{"compound": "Sc5PtSb3", "space_group": "P63/mcm", "system": "ε_biax = +3% in the (0001) plane", "method": "MACE-MPA-0 (machine-learned potential)", "energy difference ΔE with respect to the unstrained lattice [meV per atom]": 19.63, "mean in-plane normal stress in the tension-positive convention [GPa]": 4.634}
{"compound": "TlScTe2", "space_group": "R-3m", "method": "DFT (PBE)", "density ρ [g/cm3]": 6.511, "average nearest-neighbor distance [Å]": 3.089, "a-axis lattice constant [Å]": 4.272, "unit cell dimension c [Å]": 24.43, "average of the 6 shortest interatomic distances from the Sc site [Å]": 2.966, "experiment": "a = 4.213, c = 24.099 Å (powder)"}
{"compound": "LuYAu6", "space_group": "R-3m", "method": "MACE-MPA-0 (machine-learned potential)", "formation enthalpy [eV atom⁻¹]": -0.67}
{"compound": "ordered Rb0.5Na0.5H", "space_group": "P4/mmm", "method": "DFT (PBE)", "conduction-band effective mass [m_0]": 0.49}
{"compound": "ordered Mg0.5Zn0.5O", "space_group": "P-6m2", "method": "DFT (PBE)", "formation enthalpy [eV atom⁻¹]": -2.00}
{"compound": "MgP2SnS6", "system": "sheet", "method": "r2SCAN meta-GGA", "hole effective mass (harmonic mean over directions) [m_0]": 0.840}
{"compound": "2H-Ag", "method": "DFT (PBE)", "mean atomic volume [Å^3/atom]": 17.9, "experiment": "volume 17.81 Å³/atom (diffraction)"}
{"compound": "La2NP", "space_group": "R-3m", "system": "ε_biax = -1.5% in the (0001) plane", "method": "DFT (PBE)", "lattice strain perpendicular to the (0001) planes [%]": 1.162}
{"compound": "FePtB", "space_group": "Cm", "method": "DFT (PBEsol)", "net spin moment [μB per atom]": 0.77}
{"compound": "ordered Ge0.5Si0.5C", "space_group": "P-4m2", "system": "ε_biax = -2.25% in the (001) plane", "method": "GW (G0W0@LDA)", "calculated minimum vertical band gap [eV]": 2.804}
{"compound": "RhAg4", "space_group": "I4/m", "method": "DFT (PBEsol)", "formation enthalpy [eV atom⁻¹]": 0.16}
{"compound": "PtPdS4", "space_group": "P2/m", "method": "rev-vdW-DF2", "density of states within about 0.2 eV of the Fermi energy [states/eV per atom]": 0.211}
{"compound": "CsRbPdBr5Cl", "space_group": "Imm2", "method": "DFT-LDA", "calculated minimum vertical band gap [eV]": 0.533}
{"compound": "TaSiC2", "space_group": "P3m1", "system": "ε_biax = -0.5% in the (0001) plane", "method": "DFT (PBEsol)", "density of states within about 0.2 eV of the Fermi energy [states/eV per atom]": 0.227, "energy difference ΔE with respect to the unstrained lattice [meV per atom]": 1.004, "mean in-plane normal stress in the tension-positive convention [GPa]": -2.096}
{"compound": "AlCd2InO5", "space_group": "P63/mmc", "method": "mBJ", "conduction-band effective mass [m_0]": 0.31}
{"compound": "CdZn2O3", "space_group": "Imm2", "system": "under biaxial strain of +1.5% in the (001) plane, other dimensions fixed", "method": "HSE06@PBE", "calculated minimum vertical band gap [eV]": 1.698}